Computed values

* rhombohedral BiGaO₃ [#161]: r2SCAN volume 12 Å³/atom
* CaSi7N10 [Pc]: r2SCAN volume 12 Å³/atom
* trigonal Mg₂Ga₂Se₂S₃ [#164]: r2SCAN+rVV10 volume 21 Å³/atom
* Dy2S3 [Pnma]: r2SCAN volume 21 Å³/atom; vs observed: volume 21.40 Å³/atom (diffraction)